First-principles data

According to HISS, Ga<sub>3</sub>Al<sub>2</sub>AsSb<sub>4</sub> (R3m) (remark: doubtful) has a calculated smallest valence-to-conduction band gap at the same k-point of 0.466 eV.

At the PBEsol level, InGaBP<sub>3</sub> (P3m1) shows a calculated smallest valence-to-conduction band gap at the same k-point of 0.208 eV.

According to vdW-DF-cx+U, MgZn<sub>3</sub>S<sub>4</sub> (R3m) (constrained to the MgZn<sub>3</sub>Se<sub>4</sub> lattice) has a calculated smallest valence-to-conduction band gap at the same k-point of 1.884 eV. Experiment gives Zn0.75Mg0.25S (alloy, P63mc) a band gap of 3.95 eV (film, 300 K, optical transmission).

At the LDA level, 2H-SiC (P6<sub>3</sub>mc) shows a calculated smallest valence-to-conduction band gap at the same k-point of 3.903 eV. Measurements on SiC (cubic, F-43m) find a smallest direct gap of 6.0 eV (300 K).

According to r²SCAN, InGaZnO<sub>4</sub> (R3m) (under 8 GPa) has a calculated smallest valence-to-conduction band gap at the same k-point of 1.883 eV. Experimentally, InGaZnO4 (R-3m) at ambient pressure has a band gap of 3.27 eV (powder, optical gap).

According to HSE06, LaAuS2 (P21/m) (+2.4% uniaxial strain along [100]) has a calculated smallest valence-to-conduction band gap at the same k-point of 2.323 eV.

According to HSE06, InAlSb<sub>2</sub> (P-4m2) ((001) biaxial strain, ε = +1%) has a calculated smallest valence-to-conduction band gap at the same k-point of 1.109 eV.

According to HSE06, Cd3PBrI2 (Pm) (on the lattice of Cd3PClI2) has a calculated smallest valence-to-conduction band gap at the same k-point of 2.133 eV.

At the HSE12 level, 4H-ZnS (P63mc) shows a calculated smallest valence-to-conduction band gap at the same k-point of 3.795 eV. In experiments on it, the band gap is 3.85 eV (4H).

According to HSE03, CdHg<sub>2</sub>Zn<sub>2</sub>Se<sub>5</sub> (I-4m2) has a calculated smallest valence-to-conduction band gap at the same k-point of 0.783 eV.

At the r2SCANh level, Al<sub>5</sub>PAs<sub>2</sub>Sb<sub>2</sub> (Imm2) shows a calculated smallest valence-to-conduction band gap at the same k-point of 1.743 eV.

At the M08-SO level, Na<sub>3</sub>GaP<sub>2</sub>O<sub>8</sub> (C2/m) (constrained to the Na<sub>3</sub>InP<sub>2</sub>O<sub>8</sub> lattice) shows a calculated smallest valence-to-conduction band gap at the same k-point of 9.043 eV.

According to HSE06, Sn3S2Se4 (P-3m1) has a calculated smallest valence-to-conduction band gap at the same k-point of 1.715 eV.

According to DD-r2SCANH, Cs<sub>2</sub>RbRhF<sub>6</sub> (R-3) (strained +0.75% in shear between [11-20] and [0001]) has a calculated smallest valence-to-conduction band gap at the same k-point of 8.071 eV.

At the LC-ωPBE level, Sr3V2O8 (R-3m) (+3% biaxial strain in the (10-10) plane) shows a calculated smallest valence-to-conduction band gap at the same k-point of 11.01 eV. Experiment gives unstrained Sr3V2O8 (R-3m) an optical gap of 3.75 eV (powder, diffuse reflectance edge).

At the PBEsol0 level, SrPdO3 (C2/m) (on the lattice of BaPdO3) shows a calculated smallest valence-to-conduction band gap at the same k-point of 4.102 eV.

At the LDA level, NiO<sub>2</sub> (P6<sub>3</sub>mc) shows a calculated smallest valence-to-conduction band gap at the same k-point of 1.141 eV.

At the LDA level, MgGeP<sub>2</sub> (I-42d) (under uniaxial strain of +2.4% in the [001] direction) shows a calculated smallest valence-to-conduction band gap at the same k-point of 1.432 eV. When unstrained MgGeP2 (sphalerite, F-43m) is measured, the band gap is 2.0 eV.

At the HSE06 level, Na3Ta2NbO9 (Cmmm) shows a calculated smallest valence-to-conduction band gap at the same k-point of 3.724 eV.

According to r²SCAN, PbO<sub>2</sub> (I4/m) (-4.5% uniaxial deformation along [110], cell otherwise fixed) has a calculated smallest valence-to-conduction band gap at the same k-point of 1.008 eV.

According to PBEsol, Li<sub>3</sub>NbO<sub>4</sub> (I4/mmm) (under 9 GPa) has a calculated smallest valence-to-conduction band gap at the same k-point of 1.179 eV.

According to HSE06, BiNbO4 (Cmc21) (+2.25% uniaxial strain along [010]) has a calculated smallest valence-to-conduction band gap at the same k-point of 3.974 eV. As measured, BiNbO4 (P-1) has an optical gap of 3.36 eV (at an unstated temperature, by diffuse reflectance, on a polycrystal).

According to r²SCAN, AgAlSe<sub>2</sub> (P3m1) has a calculated smallest valence-to-conduction band gap at the same k-point of 1.584 eV. As measured, AgAlSe2 (chalcopyrite, I-42d) has a band gap of 2.55 eV.

At the HSE06 level, B<sub>3</sub>N<sub>2</sub>P (C222) (under 3 GPa) shows a calculated smallest valence-to-conduction band gap at the same k-point of 2.393 eV.